DFT (PBEsol) run on Ca2Hf2SiCl5 [Immm] finished: volume = 22.2 Å³ per atom
RPBE run on LuGa2AlO6 [Cm, #8], under 3 GPa finished: volume = 12.3 Å³ per atom
MACE-MPA-0 (machine-learned potential) run on BaLaCo2O6 [P4/mmm, #123] finished: volume = 12.3 Å³ per atom
CHGNet 0.3.0 (machine-learned potential) run on CaLaAuSi3 [Amm2, #38], -2.25% isotropic strain within the (001) plane finished: volume = 21.7 Å³ per atom
DFT (PBEsol) run on Ti2P4Te [P-6m2, #187] finished: volume = 23.9 Å³ per atom
DFT (PBEsol) run on CsKGe2Cl6 [P4/mmm], at 6 GPa finished: volume = 24.0 Å³ per atom
GFN1-xTB (tight binding) run on ordered GaAs0.75P0.25 [P-43m, #215] finished: volume = 23.6 Å³ per atom
DFT (PBEsol) run on L12 Ni3Fe, +2.4% isotropic strain within the (110) plane finished: volume = 10.9 Å³ per atom; vs experiment: unstrained Ni3Fe (Pm-3m): volume 11.14 Å³/atom (diffraction)
DFT (PBE) run on Ni2Si3 [P-3m1, #164] finished: volume = 12.9 Å³ per atom
SevenNet-l3i5 (machine-learned potential) run on LiCo2Tl [P6_3/mmc, #194] finished: volume = 14.8 Å³ per atom
DFT (PBE) run on BaCd2P2 [P-3m1, #164], +0.5% isotropic strain within the (11-20) plane finished: volume = 26.3 Å³ per atom
PET-OMAD-S (machine-learned potential) run on VTaSi2 [Pmmm], at 20 GPa finished: volume = 12.8 Å³ per atom
MACE-MPA-0 (machine-learned potential) run on Pb2TiSnO6 [P4/mmm, #123] finished: volume = 13.2 Å³ per atom
RPBE run on cubic SrTiO3, +2% isotropic strain within the (111) plane finished: volume = 12.9 Å³ per atom; vs experiment: unstrained SrTiO3 (Pm-3m): volume 11.85 Å³/atom (diffraction)
DFT (PBEsol) run on B1 MgSe, -1.2% isotropic strain within the (111) plane finished: volume = 19.9 Å³ per atom
DFT-LDA run on In2PI [P-6m2, #187], under 2 GPa finished: volume = 30.7 Å³ per atom